We ran MACE-MPA-0 (machine-learned potential) on SrCaHfIrO6 in No. 82 (uniaxial strain ε = +1.5% along [100]) and found that its mean atomic volume is 13.0 Å3/atom.
We ran PET-OMat-S (machine-learned potential) on TiWO5 in No. 6 and found that its softest optical mode frequency at q = 0 (negative if unstable) is -360.2 cm-1.
We ran PBEsol on KNaTiF6 in No. 216 and found that its mean electronic dielectric constant ε∞ is 2.070.
When Cd2PCl in No. 156 is calculated with PET-OMat-S (machine-learned potential), the isotropic shear modulus μ (Hill approximation) is 10.04 GPa, the Young's modulus (Voigt–Reuss–Hill average) is 26.53 GPa, the c11 is 63.57 GPa, the c12 is 36.22 GPa, the c13 is 9.19 GPa and the c33 is 24.49 GPa.
When Fe3NiP2 in No. 26 is calculated with PBE, the magnetization M is 0.56 μB per atom.
When sillimanite (Al2SiO5) (under biaxial strain of +0.8% in the (100) plane) is calculated with r2SCAN, the unit cell dimension a is 7.609 Å, the b-axis length is 5.814 Å, the cell parameter along the c axis is 7.557 Å, the mass density is 3.219 g/cc, the mean NN distance is 1.681 Å and the minimum first-shell coordination distance d_min of Al is 1.713 Å. Experimentally, Al2SiO5 (Pnma) has a = 7.673, b = 5.768, c = 7.484 Å (diffraction, on the paper's own axes). Experimentally, unstrained Al2SiO5 (sillimanite, Pnma) has a density of 3.24 g/cm³ (calculated from unit cell).
We ran EAM (force field) on auricupride (AuCu3) (under biaxial strain of -0.8% in the (001) plane) and found that its mean atomic volume is 13.0 Å3/atom. Measurements on unstrained AuCu3 (Pm-3m) find a volume of 13.08 Å³/atom (diffraction).
When GeSi2N4 in No. 6 (under biaxial strain of -1.5% in the (100) plane) is calculated with PBEsol, the electron band mass is 0.40 m₀.